First-principles data

Formula, Space group, Case, Method, Remark, Result, expt.
Hf₅AlN₈, #6, dopants close together, vdW-DF-C09, doubtful: it includes the strain energy of another functional's geometry, pairwise interaction energy ΔE_int (positive = repulsive) 0.271 eV, -
CuZn (11-20) surface, #166, film thickness 3.9 Å, DFT-LDA, -, E_vac − EF 4.35 eV, -
CdZnSnGeO₆, #146, -, MACE-MPA-0 (machine-learned potential), -, VRH shear modulus G 43.13 GPa; Young's modulus (Voigt–Reuss–Hill average) 111.8 GPa; elastic stiffness coefficient c11 257.7 GPa; elastic stiffness coefficient c12 118.5 GPa; elastic stiffness coefficient c13 40.19 GPa; elastic stiffness coefficient c33 80.63 GPa, -
WC-type NbN (11-20) surface, #187, film thickness 4.4 Å, GGA-PBE, -, E_vac − EF 3.87 eV, NbN (phase not stated): work function 3.92 eV
TaNb₃N₄, #25, "point defect Cᵢ×, 32-atom supercell, referenced to the pure elements", GGA-PBEsol, doubtful: it includes the strain energy of another functional's geometry, defect formation enthalpy ΔHf 5.78 eV, -
GaSb, -, -, PET-OMAD-S (machine-learned potential), -, VRH shear modulus G 26.31 GPa; Young's modulus (Voigt–Reuss–Hill average) 66.74 GPa; elastic stiffness coefficient c11 71.01 GPa; elastic stiffness coefficient c12 36.54 GPa; elastic stiffness coefficient c44 34.94 GPa; polycrystalline Poisson's ratio ν (Hill average) 0.268, "shear modulus 34.2 GPa (isotropic average of measured elastic constants), Young's modulus 76 GPa (sphalerite), C11 88.39 GPa (single crystal, 298 K), C12 40.26 GPa (zincblende, 298 K), C44 43.2 GPa (300 K), Poisson's ratio 0.3 (sphalerite)"
Pb₂HfTiO₆, #99, "point defect Oᵢ×, 30-atom supercell, referenced to the pure elements", GGA-PBEsol, doubtful: it includes the strain energy of another functional's geometry, defect formation enthalpy ΔHf 0.94 eV, -
IrNi₇Ge₂Si₆, #6, "point defect Si_Ge× (next to 1 Ir, 5 Ni and 2 Si), 32-atom supercell, referenced to the pure elements", r2SCAN meta-GGA, doubtful: it includes the strain energy of another functional's geometry, defect formation enthalpy ΔHf -0.45 eV, -
Sn₂SSe, #26, "ultrathin sheet, 1 layer thick", rev-vdW-DF2, -, mean nearest-neighbour distance 2.655 Å; z_max − z_min of the atomic positions 2.889 Å; length of lattice vector a 4.153 Å; lattice parameter b 4.346 Å, -
WMoSi₄ (100) surface, #12, film thickness 3.9 Å, GGA-PBEsol, -, E_vac − EF 4.48 eV, -
Cd₄SnSiO₈, #216, -, GGA-PBE, -, theoretical bandgap energy 0.67 eV, -
CaCuP (11-20) surface, #194, film thickness 6.0 Å, GGA-PBEsol, -, VBM depth below vacuum 4.15 eV, -
zinc-blende SiGe (110) surface, #216, "slab thickness 7.9 Å, H-passivated", GGA-PBEsol, -, conduction band minimum below the vacuum level 3.39 eV, -
AlN, -, "(110)-oriented slab, ~11 Å thick, outermost Al replaced by In", PW91, -, VBM depth below vacuum 4.48 eV, -
CdHgSSe (11-20) surface, #160, film thickness 4.2 Å, GGA-PBE, -, VBM depth below vacuum 5.54 eV, -
GaP, #156, "point defect Ru_Ga, 1 in every 18 substituted", PBE0, -, largest local magnetic moment (spin contribution) 0.477 Bohr magnetons, -